r2SCAN+rVV10 gives gallium(II) sulfide (GaS) (R-3m, #166) (+2% (10-10) biaxial strain) a calculated smallest direct gap of 2.082 eV. In experiments on GaS (3-layer polytype, R-3m), the band gap is 2.55 eV (film, room-temperature photoluminescence).
LDA gives okayamalite (Ca2B2SiO7) (+1% [100] uniaxial strain) a calculated smallest direct gap of 5.904 eV.